## Mn4Ni2RuPd [I4/mmm, No. 139]
DFT (r2SCAN) results
volume: 13.0 A^3/atom

## K3NiF6 (potassium hexafluoronickelate(III)) [C2/m, No. 12]
r2SCAN+U results
volume: 16.6 A^3/atom

## AgCu3S2 [P21, No. 4]
DFT (r2SCAN) results
volume: 18.3 A^3/atom

## LaPdZn4Si2 [P4/mmm]
DFT (r2SCAN) results
volume: 17.9 A^3/atom

## Ac3SbSe3 [C2, No. 5]
r2SCAN+rVV10 results
volume: 31.0 A^3/atom

## FeO (iron(II) oxide) [P4/nmm, No. 129]
DFT (r2SCAN) results
volume: 9.6 A^3/atom
measured: FeO (R-3m): volume = 10.04 Å³/atom (12 K, diffraction)

## AcBe2SeBr5 [P-421m, No. 113]
r2SCAN+rVV10 results
volume: 27.1 A^3/atom

## RbCrCl2 [P4/mmm]
DFT (r2SCAN) results
volume: 33.1 A^3/atom

## LuFe2Si2 [Pbcm, No. 57]
DFT (r2SCAN) results
volume: 13.9 A^3/atom

## Cs3RbTe4 [Pmc21]
r2SCAN+rVV10 results
volume: 42.5 A^3/atom

## Ba8Mn13Pd3O40 [P2/m, No. 10]
r2SCAN+U results
volume: 13.0 A^3/atom

## LiMnFeO4 [Cc, No. 9]
r2SCAN+U results
volume: 9.7 A^3/atom